Computed values

With PBEsol, we obtain for AsCeNi [P6_3/mmc, no. 194] a magnetic moment of 0.25 μ_B/atom. Calculations on the FeNi (100) surface [Pmmn, no. 59] (film 5.0 angstroms in thickness) with PBEsol yield a magnetic moment of 1.77 μ_B/atom. Calculations on Nb6Fe7 [R-3m] with r2SCAN yield a magnetic moment of 1.12 μ_B/atom. With RPBE, we obtain for sodium ferrite [R-3m, no. 166] a magnetic moment of 0.25 μ_B/atom. Calculations on a 2D form of nickel thiogallate [P-3m1, no. 164] (thickness 1 layer) with PBE+D3(BJ) (remark: not the ground state) yield a magnetic moment of 0.29 μ_B/atom. Calculations on Au3Co2CuIn6 [P2/m, no. 10] with WC (remark: doubtful) yield a magnetic moment of 0.13 μ_B/atom. Calculations on the cobalt metal (001) surface [Fm-3m, no. 225] (film 8.7 angstroms in thickness) with LDA yield a magnetic moment of 1.64 μ_B/atom. With PBEsol, we obtain for the CoNiRu (010) surface [P2_1/m, no. 11] (film 6.4 angstroms in thickness) a magnetic moment of 0.65 μ_B/atom. Calculations on the CoFeNi (100) surface [C2/m, no. 12] (film 6.0 angstroms in thickness) with PBEsol yield a magnetic moment of 1.68 μ_B/atom. With MS2, we obtain for CrSBr [Pmmn] a magnetic moment of 1.00 μ_B/atom. In experiments on CrSBr (Pmmn), the saturation moment per atom is 0.9167 μB (orthorhombic layered van der Waals, single crystal, in a saturating field, magnetization). With PBEsol, we obtain for the MgMnMo2N4 (11-20) surface [P-3m1, no. 164] (film 5.7 angstroms in thickness) a magnetic moment of 0.32 μ_B/atom. Calculations on a sheet of H4FeMnO4 [P2/m] (1 layer) with rVV10 (remark: not the ground state) yield a magnetic moment of 0.91 μ_B/atom. With PBEsol, we obtain for LaCo4Ni [Cmmm] a magnetic moment of 0.95 μ_B/atom. With PBEsol, we obtain for the dipotassium manganese tetrafluoride (001) surface [I4/mmm, no. 139] (film 13.1 angstroms in thickness) a magnetic moment of 0.71 μ_B/atom. Calculations on Fe2O8TaV [Amm2, no. 38] with HSE06 yield a magnetic moment of 0.83 μ_B/atom. Calculations on the Fe2NiPt (110) surface [Pmmm, no. 47] (film 4.2 angstroms in thickness) with WC yield a magnetic moment of 1.72 μ_B/atom.